Q: What does MACE-MPA-0 (machine-learned potential) give for Zr3Pt2PdZn3 [P-62m]?
A: The volume is 17.8 Å³ per atom.

Q: What does GGA-PBEsol give for NiTeO4 [No. 74] (remark: not the ground state)?
A: The volume is 12.9 Å³ per atom.

Experiment gives SrSi2 (P4332) a volume of 23.26 Å³/atom (diffraction).
Q: What does DFT-LDA give for SrSi2 [P-3m1]?
A: The volume is 22.3 Å³ per atom.

Q: What does SevenNet-0 (machine-learned potential) give for samarium platinum silicide (SmPtSi) [No. 109]?
A: The volume is 21.0 Å³ per atom.

Q: What does GGA-PBEsol give for Mn2Ti3O8 [C2/m] (remark: not the ground state)?
A: The volume is 11.0 Å³ per atom.

Experiment gives La2ZnTiO6 (P21/c) a volume of 12.33 Å³/atom (diffraction).
Q: What does HSE give for double perovskite La2ZnTiO6?
A: The volume is 12.3 Å³ per atom.

Q: What does r²SCAN give for CuSbSF2 [No. 63]?
A: The volume is 17.1 Å³ per atom.

Task: estimate the r²SCAN result for intermetallic TiVZn4 [No. 123].
Answer: volume 14.1 Å³ per atom

Task: estimate the GGA-PBEsol result for Sc5GeTe4 [No. 87].
Answer: volume 23.7 Å³ per atom

As measured, CdSe (P63mc) has a volume of 28.05 Å³/atom (diffraction).
Task: estimate the r²SCAN result for wurtzite CdSe.
Answer: volume 28.9 Å³ per atom

Q: What does GGA-PBEsol give for Li4Si2TeSe4S [No. 8]?
A: The volume is 23.0 Å³ per atom.

Task: estimate the r²SCAN result for Sr2ZnAsSb [No. 36].
Answer: volume 30.2 Å³ per atom

Task: estimate the HSE result for GaAl3P2As2 [No. 38].
Answer: volume 21.7 Å³ per atom

Task: estimate the r²SCAN result for gadolinium cobalt lead silicide (GdCoPb2Si) [No. 42].
Answer: volume 22.1 Å³ per atom

When TaS2 (Fmm2) is measured, the volume is 35.06 Å³/atom (diffraction).
Task: estimate the r2SCAN+D3(BJ) result for 3R-TaS2 [R3m].
Answer: volume 19.4 Å³ per atom

Measurements on MnB4 (C2/m) find a volume of 7.33 Å³/atom (diffraction).
Q: What does GGA-PBEsol give for manganese boride (MnB4) [No. 58]?
A: The volume is 7.1 Å³ per atom.